First-principles data

At the LDA level, Ba3Ge5 (space group Cmcm) shows a density of 5.99 g/cc, a signed distance to the hull of all other phases (positive above) of -14 meV atom⁻¹ and a total density of states (TDOS) at EF of 0.42 per eV per atom.

At the RPA, on RPBE's structures level, the Nb5Mo5Si6(001) surface (space group Cm) shows a CO adsorption energy E_ads calculated within the random-phase approximation (RPA) of -2.19 eV.

At the r2SCAN+U level, Sr16Cu7FeO28 (space group P1) (remark: the magnetic order is undecided) shows a maximum local magnetic moment of 3.05 μ_B, a μ_0M_s of 0.05 T and a lowest energy among non-FM spin configurations, referenced to FM of -114 meV per magnetic atom.

According to r2SCAN+U, Co3O2(BO3) (space group Pbam) has a net spin moment of 0.33 Bohr magnetons per atom.

According to r2SCAN, La3PI3 (space group I4_132) has a bulk modulus B of 35 GPa.

According to HISS, β-LiGaO2 has a band gap calculated with HISS of 6.07 eV and a theoretical excess of the smallest direct bandgap over the fundamental bandgap at the HISS level of 0.00 eV. Measurements on it find a band gap of 5.2 eV.

According to r2SCAN, Pd4AuB (space group C2/m) has a density of 12.27 g/cc, a signed distance to the hull of all other phases (positive above) of -15 meV atom⁻¹, a cohesive energy of 4.58 eV atom⁻¹ and a total density of states (TDOS) at EF of 0.28 per eV per atom.

At the r2SCAN level, a dilute solid solution of selenium in TiV2C (space group Cmcm) shows a ΔH_sol(Se on C site) of -1.16 eV, an enthalpy of solution of Se substituting for C at the solubility limit of 1.26 eV and a volume change per Se atom substituting for C of 12.1 Å³.

According to r2SCAN, TbMgAg (space group P-62m) has a bulk modulus B of 62 GPa.

At the r2SCAN level, a neutral Zn vacancy in CePd2Zn9 (space group I41/amd) (Zn-rich) shows a defect formation enthalpy ΔHf of 1.25 eV.

According to r2SCAN+U, pyrolusite (MnO2) has a maximum local magnetic moment of 2.52 μ_B, a μ_0M_s of 0.00 T and a lowest energy among non-FM spin configurations, referenced to FM of -31 meV per magnetic atom. As measured, it has an ordered moment of 2.34 μB (rutile, for Mn, neutron scattering).

At the r2SCAN level, the (01-12) surface of Nb4Au (space group R-3m) shows a specific surface energy of 2.05 J/m2.

At the HSE06 level, Cs2TeO4 (space group Pnma) shows a theoretical smallest direct gap of 4.98 eV.

According to r2SCAN+rVV10, Y2InSe (space group P63/mmc) (remark: with most of the surface rearranged) has an A({0001})/A_total from the Wulff construction of 0.6 %.

At the the study of adsorption in HSE06+D4 (starting from r2SCAN+rVV10's structures) level, the (110) surface of chalcopyrite ZnGeAs2 (space group I-42d) shows an E_ads(O) from HSE06+D4 of 1.01 eV, an E_ads(S) from HSE06+D4 of -0.18 eV and an E_ads(O) − E_ads(S) (HSE06+D4) of 1.189 eV.

According to r2SCAN, WCuGe24Si32P6 (space group P1) has a shear modulus G of 56 GPa and a Young's modulus of 138 GPa.

According to r2SCAN, CuMgInTe3 (space group I-42d) (elements: metals) has an energy cost of the most favourable interchange of two atoms of different species of 0.22 eV.

According to r2SCAN+U, kutnohorite CaMn(CO3)2 has a crystal elongation from the Wulff construction of 1, a flatness of the equilibrium crystal habit of 1.323, a surface area fraction of the dominant form on the equilibrium crystal shape of 80 %, a weighted surface energy of the Wulff shape of 0.54 J/m2, a formation energy ΔEf for a 5 nm crystallite of -2.136 eV atom⁻¹ and an equilibrium crystal shape (ECS) sphericity Ψ of 0.86.

According to r2SCAN, Sc4V23PtGe24 (space group C2) has a formation energy of -0.46 eV atom⁻¹.

At the r2SCAN level, the Ce2Co12P7(11-21) surface (space group P-6) shows a specific surface energy of 1.83 J/m2.

According to a fit to the RPA's screening (on r2SCAN's bands), zabuyelite (Li2CO3) (space group C2/c) has an inverse screening length of 1.42 Å⁻¹.

According to r2SCAN, a neutral Al monovacancy in Al2GeO5 (space group Pnnm) (Al-rich) has a defect formation enthalpy ΔHf of 12.74 eV.

At the PBEsol level, the Zr3O2(10-10) surface (space group R-3c) shows a specific surface energy of 1.95 J/m2.

According to r2SCANh, Sr15CdIn16O40 (space group P1) has a theoretical electronic band gap of 2.09 eV.